Calculated properties

- BeHgS2 (Cm), +1.5% biaxial strain in the (001) plane, other dimensions held: PBEsol energy relative to the unstrained structure 4.092 meV/atom, average in-plane stress (tensile positive) 2.249 GPa
- ordered Ga0.2Al0.8P (No. 82), -1.6% (001) biaxial strain: r2SCAN out-of-plane strain ε_⊥ for the (001) orientation 1.506 %
- CuNiRu2 (No. 166): r2SCAN+rVV10 calculated electronic band gap 0.00 eV
- ScTiAl6 (P-6m2): PET-OMat-S (machine-learned potential) mean atomic volume 16.6 A^3/atom
- CuPO2 (No. 122): r2SCAN mean atomic volume 11.6 A^3/atom
- ordered ZnSi0.5Ge0.5Sb2 (No. 82): PBEsol transverse elastic wave velocity in the polycrystal 2.374 km s⁻¹, Debye temperature Θ_D from the average sound velocity 260.3 K
- Cu (Fm-3m), -1% uniaxial strain along [001]: AM05 mean atomic volume 11.3 A^3/atom; vs experiment: unstrained Cu (Fm-3m): volume 11.81 Å³/atom (diffraction)
- Ag2TlBiCl6 (R3), +3% biaxial strain in the (0001) plane: r2SCAN unit-cell parameter a 7.371 angstrom, c-axis lattice parameter 18.31 angstrom, density 4.869 g/cm3, mean NN distance 2.724 angstrom, d_min(Cl–first shell) 2.654 angstrom, longest Cl–neighbour distance in the first coordination sphere 3.172 angstrom